Simulation summary

formula  space group  theory  volume [Å³/atom]  experiment
cotunnite SrF2  -  DFT (PBEsol)  14.5  SrF2 (Fm-3m): volume 16.26 Å³/atom (diffraction)
Al4In2As5P  Cm  DFT (PBE)  24.8  -
ZnGeO3  #12  rigid-ion Morse (force field)  10.6  -
Na3OCl  #221  PW91  18.8  volume 18.18 Å³/atom (diffraction)